First-principles data

Calculations on Sr2InTaO6 (#12) with r²SCAN yield a volume of 14 Å³/atom. Experiment gives it a volume of 13.61 Å³/atom (diffraction). With PBEsol, we obtain for body-centered cubic Au (remark: doubtful) a volume of 17 Å³/atom. Experimentally, Au (Fm-3m) has a volume of 16.88 Å³/atom (293 K, diffraction). Calculations on WTi3Si4 (Pmm2) (-1.5% uniaxial strain along [001]) with PET-MAD-S 1.6 (machine-learned potential) yield a volume of 15 Å³/atom. Calculations on Hf2TiMoSi4 (Pmm2) with MACE-MPA-0 (machine-learned potential) yield a volume of 16 Å³/atom. With PBE, we obtain for LuF3 (P-3m1) (+1.2% biaxial strain in the (0001) plane) a volume of 14 Å³/atom. With vdW-DF-cx, we obtain for YPb3 (#221) a volume of 28 Å³/atom. Experiment gives it a volume of 27.89 Å³/atom (diffraction). Calculations on AlGaO3 (#161) (-2% biaxial strain in the (11-20) plane) with MACE-MPA-0 (machine-learned potential) yield a volume of 9 Å³/atom. With PBEsol, we obtain for CoFeN2 (P-4m2) (+2.4% biaxial strain in the (001) plane) a volume of 9 Å³/atom. Calculations on SbNbO4 (#65) with r²SCAN yield a volume of 13 Å³/atom. When SbNbO4 (Pna21) is measured, the volume is 13.47 Å³/atom (diffraction). Calculations on In2Ga2AsSb3 (#44) (at 0.5 GPa) with vdW-DF-cx yield a volume of 27 Å³/atom. Calculations on Ta2Nb2WC5 (R-3m) (+1% biaxial strain in the (0001) plane) with PBEsol yield a volume of 11 Å³/atom. Calculations on Zr2CrB2 (#127) with PBE (remark: not the ground state) yield a volume of 13 Å³/atom.